First-principles data

Formula, Space group, System, measured, Functional, Remark, Result
LuO6PSr2, Fm-3m, -, -, r2SCAN, -, heat of formation -3.09 eV atom⁻¹
Al2NiRh, Cm, -, -, MACE-MPA-0 (machine-learned potential), -, volume per atom 13.2 Å^3/atom
vacancy-ordered double perovskite Rb2SnCl6, Fm-3m, -1% uniaxial strain along [001], "Rb2SnCl6 (Fm-3m): highest zone-centre phonon 318 cm⁻¹ (at room temperature, by Raman spectroscopy, on small crystals)", PBEsol, without LO-TO splitting, maximum zone-center phonon frequency (no LO-TO splitting) 303 cm⁻¹
GeNi2PY, I4mm, -, -, LDA, without LO-TO splitting, maximum zone-center phonon frequency (no LO-TO splitting) 356 cm⁻¹
BN2Na2Rb, I4/mmm, -, -, PBEsol, -, elastic stiffness coefficient c13 33.28 GPa; elastic stiffness coefficient c33 67.26 GPa; elastic stiffness coefficient c44 8.25 GPa; polycrystalline Poisson's ratio ν (Hill average) 0.340; isotropic aggregate VP 4.708 km s⁻¹; polycrystalline transverse sound velocity 2.320 km s⁻¹
Al2AsIn2N2P, P1, -, -, LDA, -, volume per atom 17.1 Å^3/atom
AsBCa3O3, P63/mmc, -, -, r2SCAN, -, volume per atom 16.9 Å^3/atom
I6Mg2Pb, C2/m, -, -, LDA, -, volume per atom 35.1 Å^3/atom
HP1-silicon disulfide, P21/c, +2.4% uniaxial strain along [010], -, PET-OMat-S+D3(BJ) (machine-learned potential), -, lowest optical-branch frequency at the BZ center (negative for an imaginary mode) 83.60 cm⁻¹
Pd3Si2, R-3m, "+2.4% biaxial strain in the (0001) plane, other dimensions held", -, MACE-MPA-0 (machine-learned potential), without LO-TO splitting, maximum zone-center phonon frequency (no LO-TO splitting) 301 cm⁻¹
antifluorite rubidium oxide, Fm-3m, -, -, r2SCAN, -, lowest optical-branch frequency at the BZ center (negative for an imaginary mode) 108.0 cm⁻¹; mean κ_lat (T = 300 K) 2.778 W/mK; orientation-averaged phonon thermal conductivity at room temperature for isotopically pure material 2.784 W/mK
Be2CdTe5Zn2, R3m, -, -, DD-r2SCANH, -, calculated band-gap energy 2.68 eV
AlCu2Ti, F-43m, on the lattice of TiCu2Ga, -, r2SCAN, -, lowest optical-branch frequency at the BZ center (negative for an imaginary mode) 173.2 cm⁻¹; electron-phonon coupling constant λ 0.407; electron mean free path λ (300 K) 4.379 nm
BrI3MgV, C2/m, -, -, vdW-DF-cx, -, calculated band-gap energy 0.98 eV
ZrSn2, I4/mcm, on the lattice of NbSn2, -, LDA, -, density of electronic states g(E) within roughly 0.2 eV on either side of the Fermi level 0.790 states/eV per atom
Nb3Ru4Mo, P4/mmm, -, -, PBEsol, -, lowest optical-branch frequency at the BZ center (negative for an imaginary mode) 68.92 cm⁻¹